First-principles data

MgCdSn2P4 in I-4 was studied in r2SCAN+rVV10, where its mean atomic volume equals 25.0 Å³ per atom.
cobalt gallium boride (Co21Ga2B6) in Fm-3m was studied in r2SCAN, where its mean atomic volume equals 9.7 Å³ per atom.
La2Ni2Ag intermetallic in Cmmm was studied in r2SCAN+rVV10, where its mean atomic volume equals 21.5 Å³ per atom.
yttrium chromium boride (YCr2B6) in Immm (NM calculation) was studied in r2SCAN, where its mean atomic volume equals 9.1 Å³ per atom.
Within r2SCAN, Y3Hf(PO4)4 in P1 is found to have a mean atomic volume of 11.1 Å³ per atom.
MgIn3 intermetallic in Pm-3m was studied in r2SCAN+rVV10, where its mean atomic volume equals 23.9 Å³ per atom.
gallium aluminum phosphide (GaAl2P3) in Cc was studied in HSE06, where its mean atomic volume equals 20.5 Å³ per atom.
thortveitite-type magnesium pyroarsenate in C2/m was studied in r2SCAN+U, where its mean atomic volume equals 11.8 Å³ per atom. In the lab, it shows a volume of 11.77 Å³/atom (diffraction).
Sc5Rh2 intermetallic in C2/c was studied in r2SCAN, where its mean atomic volume equals 21.1 Å³ per atom.
rocksalt magnesium sulfide in Fm-3m was studied in r2SCANh, where its mean atomic volume equals 17.6 Å³ per atom. In experiments on it, the volume is 17.61 Å³/atom (diffraction).
Within r2SCAN, Cu3AsSe2S2 in C2 is found to have a mean atomic volume of 19.7 Å³ per atom.
Within r2SCAN, sodium rhenium oxide (Na2ReO3) in C2/m is found to have a mean atomic volume of 11.4 Å³ per atom.
Within r2SCAN, zirconium ruthenium oxide (Zr3RuO) in Cmcm is found to have a mean atomic volume of 16.8 Å³ per atom.
CaCoAsH in P4/nmm was studied in r2SCAN, where its mean atomic volume equals 14.8 Å³ per atom.
Within HSEsol, KPrMo2O8 in C2/c is found to have a mean atomic volume of 13.9 Å³ per atom.
Within r2SCAN, Pd5Cu2Al intermetallic in Pbam is found to have a mean atomic volume of 13.9 Å³ per atom.
Within r2SCAN, BaCu2Te2 in Pnma is found to have a mean atomic volume of 25.9 Å³ per atom.
Within r2SCAN+rVV10, uranium niobium carbide (U3NbC4) in P2/c is found to have a mean atomic volume of 14.0 Å³ per atom.
sodium niobium telluride (NaNb2Te4) in P3m1 was studied in r2SCAN+rVV10, where its mean atomic volume equals 27.2 Å³ per atom.
yttrium silver sulfide (Y4AgS2) in R-3m was studied in r2SCAN, where its mean atomic volume equals 24.8 Å³ per atom.
Hf3Al in P63/mmc was studied in r2SCAN, where its mean atomic volume equals 20.2 Å³ per atom.
Ni7PdS16 in R-3 was studied in r2SCAN, where its mean atomic volume equals 15.6 Å³ per atom.
Cs2AuPS4 in Pbcm was studied in r2SCAN, where its mean atomic volume equals 31.8 Å³ per atom.
Within r2SCAN+rVV10, Ca2P6O17 in P21 is found to have a mean atomic volume of 14.7 Å³ per atom.
Within r2SCAN, Cs2Ga2Sb2O7 in P-3m1 is found to have a mean atomic volume of 20.5 Å³ per atom.
Within revTPSS, FeIr5 intermetallic in C2/m is found to have a mean atomic volume of 13.6 Å³ per atom.
HgZnB4C16N16 in P-3m1 was studied in HSE06+D3, where its mean atomic volume equals 15.9 Å³ per atom.
cadmium indium selenide (Cd3In2Se6) in P3m1 was studied in r2SCAN+rVV10, where its mean atomic volume equals 27.8 Å³ per atom.
zinc vanadium oxide (Zn4V2O9) in P21 was studied in r2SCAN+U, where its mean atomic volume equals 12.0 Å³ per atom. When Zn4V2O9 (P21) is measured, the volume is 12.17 Å³/atom (diffraction).
Ge2Te3 in P-31m was studied in rev-vdW-DF2, where its mean atomic volume equals 29.5 Å³ per atom.
Within r2SCAN+rVV10, NH4PbCl3 in Pna21 (no spin) is found to have a mean atomic volume of 16.3 Å³ per atom.
bismuth indium sulfide (Bi3InS6) in P21/m (NM calculation) was studied in r2SCAN+rVV10, where its mean atomic volume equals 25.3 Å³ per atom.